Computed values

Calculations on Au (No. 139) with PBEsol yield a density of states within about 0.2 eV of the Fermi level of 0.288 states/eV per atom and a mean Fermi velocity of 13.71 10⁵ m/s.

Calculations on AgCo (No. 187) with PET-OMat-S (machine-learned potential) yield a volume of 15 Å³/atom.

With PBEsol, we obtain for BaSrCu2O4 (Amm2) (+0.8% uniaxial strain along [100]) a computed band gap of 0.0 eV.

With LAK, we obtain for lanarkite-type Pb$_2$MoO$_5$ (uniaxially strained by -2% along [010]) a computed band gap of 3.0 eV. Experiment gives unstrained Pb2MoO5 (C2/m) a band gap of 4.25 eV (single crystal, optical absorption edge).

With HSEsol, we obtain for BaB$_2$ZrO$_6$ (No. 148) ((0001) biaxial strain, ε = -1%) a computed smallest direct gap of 6.321 eV.

With PET-OMAD-S (machine-learned potential), we obtain for TaW$_3$O$_8$ (No. 47) a volume of 11 Å³/atom.

Calculations on Mg$_2$MnVO$_6$ (No. 123) with PBE yield a density of states within about 0.2 eV of the Fermi level of 0.213 states/eV per atom, a spin polarisation near the Fermi level of -36.14 % and a largest spin moment on one atom of 2.674 μB.

Calculations on ordered PbS$_{0.25}$Se$_{0.75}$ (No. 139) with r2SCAN (remark: doubtful: the cells may differ in a second way, such as a distortion that only some of them made, so their differences needn't come from the stated change) yield a volume of 29 Å³/atom.

With GW (G₀W₀@PBE), we obtain for delafossite CuRhO2 (R-3m) a computed smallest direct gap of 1.773 eV.

With LDA, we obtain for ScMn$_2$AlC (No. 123) (AFM, alternating (001) planes) a density of states within about 0.4 eV of the Fermi level of 0.750 states/eV per atom and a largest spin moment on one atom of 1.252 μB.

With PBEsol, we obtain for a sheet of HfSn$_2$STe$_4$Se a computed band gap of 0.0 eV.

Calculations on KSbO$_2$S (No. 99) with PBE yield a formation energy of -1.0 eV/atom.